{"formula": "ordered W0.5Mo0.5Si2(110) surface", "sg": "No. 67", "case": "3.9-Å-thick slab", "xc": "rSCAN", "density of states N(E) averaged over approximately E_F ± 0.2 eV [states/eV per atom]": 0.554}
{"formula": "fcc Ag", "case": "Zn(Ag), 1-in-27 replacement", "xc": "r²SCAN", "remark": "doubtful", "density of states N(E) averaged over approximately E_F ± 0.4 eV [states/eV per atom]": 0.305}
{"formula": "hcp Pd", "sg": "P63/mmc", "case": "neutral N interstitial, 36-atom cell", "xc": "GGA-PBEsol", "remark": "doubtful", "density of states N(E) averaged over approximately E_F ± 0.4 eV [states/eV per atom]": 1.486}
{"formula": "ordered Sn0.25Si0.75(11-20) surface", "sg": "No. 160", "case": "4.1 Å slab, dangling bonds saturated with H", "xc": "HSE06@PBE", "computed lowest direct bandgap [eV]": 2.696}
{"formula": "copper tin oxide CuSn5O6", "sg": "No. 99", "case": "N(O) (site 1 of 3), doped with 16.7% nitrogen", "xc": "TPSS", "density of states N(E) averaged over approximately E_F ± 0.4 eV [states/eV per atom]": 0.188}
{"formula": "HfPtSeSTe2", "case": "sheet", "xc": "rev-vdW-DF2", "remark": "doubtful", "density of states N(E) averaged over approximately E_F ± 0.4 eV [states/eV per atom]": 0.252}
{"formula": "C1 N1 Nb2(11-20) surface", "sg": "No. 156", "case": "6.5-Å-thick slab", "xc": "GGA-PBEsol", "surface energy [J m⁻²]": 1.73}
{"formula": "titanium niobium carbide TiNbC2", "sg": "No. 166", "xc": "GGA-PBEsol", "density of states N(E) averaged over approximately E_F ± 0.4 eV [states/eV per atom]": 0.314}
{"formula": "tantalum titanium silicide TaTi3Si4", "sg": "No. 47", "case": "Mg(Ti) (site 1 of 3), 1-in-12 replacement", "xc": "GGA-PBE", "lattice constant a [angstrom]": 3.645, "lattice parameter b [angstrom]": 4.368, "c-axis lattice parameter [angstrom]": 7.560, "⟨d_NN⟩ (dopant site, 12-fold coordination) [angstrom]": 2.842, "volume change per atom [%]": 0.447}
{"formula": "FeTeS", "sg": "Pmn21", "case": "(100) surface, 9.0 Å film", "xc": "GGA-PBEsol", "remark": "doubtful", "average nearest-neighbor distance [angstrom]": 2.236, "vertical distance between the film's topmost and bottommost nuclei [angstrom]": 7.571, "shortest nearest-neighbor distance [angstrom]": 2.083}
{"formula": "NiFe", "sg": "C2/m", "xc": "MACE-MPA-0 (machine-learned potential)", "cell volume per atom [Å³/atom]": 11.4, "experiment": "NiFe (P4/mmm): volume 11.49 Å³/atom (diffraction)"}
{"formula": "C1 N1 Zr2", "sg": "No. 123", "xc": "r²SCAN", "cell volume per atom [Å³/atom]": 12.6}
{"formula": "Ge3 N4", "sg": "No. 220", "case": "V(N)^0, calculated in a cell of 28 atoms", "xc": "GGA-PBE", "remark": "doubtful", "total spin moment per cell [μ_B]": 0.925}
{"formula": "NiAs-type SnCu(10-10) surface", "case": "7.1-Å-thick slab", "xc": "GGA-PBEsol", "surface energy [J m⁻²]": 1.00}
{"formula": "MoSSe", "sg": "P-3m1", "case": "sheet, 3 layers", "xc": "PET-OMAD-S+D3(BJ) (machine-learned potential)", "cleavage energy [J m⁻²]": 0.90}
{"formula": "Cd5ZnSSe5", "sg": "P3m1", "case": "neutral Cd vacancy (site 3 of 5), 36-atom cell, from the pure elements", "xc": "GGA-PBE", "E_f [eV]": 3.20}
{"formula": "ZrNI", "sg": "R-3m", "case": "neutral N vacancy, 24-atom cell, from the pure elements", "xc": "PBE+D3(BJ)", "E_f [eV]": 3.11}
{"formula": "zircon-type CaCrO4(110) surface", "case": "13.0-Å-thick slab", "xc": "GGA-PBE", "remark": "doubtful", "surface energy [J m⁻²]": 0.40}
{"formula": "ordered Sn0.5Ge0.5O2", "sg": "No. 31", "xc": "GGA-PBEsol", "ΔE_f [eV per atom]": -1.74}
{"formula": "CuPt-ordered In2PAs", "sg": "R3m", "case": "(11-20) surface, 10.6 Å film", "xc": "revPBE", "EA [eV]": 3.89}
{"formula": "ordered MoS0.25Se1.75", "sg": "No. 8", "case": "2D sheet, 1L nanosheet", "xc": "r²SCAN+rVV10", "m_h* (harmonic average over directions) [m_e]": 0.598}
{"formula": "Bi1 S1 Sb1 Te2", "case": "P(Te) (next to 2 Bi and 1 Sb) in a sheet, doped with 25% phosphorus", "xc": "GGA-PBEsol", "remark": "doubtful", "WF [eV]": 5.09}
{"formula": "Sn2SiGeO8", "sg": "Immm", "case": "neutral O vacancy (next to 1 Ge and 2 Sn), 24-atom cell, from the pure elements", "xc": "LAK", "remark": "doubtful: it includes the strain energy of another functional's geometry", "E_f [eV]": 4.69}
{"formula": "gold copper antimonide AuCuSb2", "sg": "No. 164", "case": "(10-10) surface plane, 3.7-Å-thick slab", "xc": "GGA-PBE", "density of states N(E) averaged over approximately E_F ± 0.2 eV [states/eV per atom]": 0.249}